DFT results

* FeSi-type ruthenium monosilicide (P2₁3): PW91 calculated direct band gap 0.324 eV [lab value: band gap = 0.31 eV (activated resistivity)]
* PbGe₂SnTe₅ (P3m1): WC DOS within ~0.2 eV of EF 0.497 states/eV per atom
* Mo₃C₂ (P6₃/mmc), same cell size and shape as Ti₃C₂: DFT-PBEsol DOS within ~0.2 eV of EF 0.596 states/eV per atom
* Cs₅Sr₂As₃ (I4/mmm), +1.5% equibiaxial strain in (100): PET-MAD-S 1.6 (machine-learned potential) cell volume per atom 42.9 Å³ per atom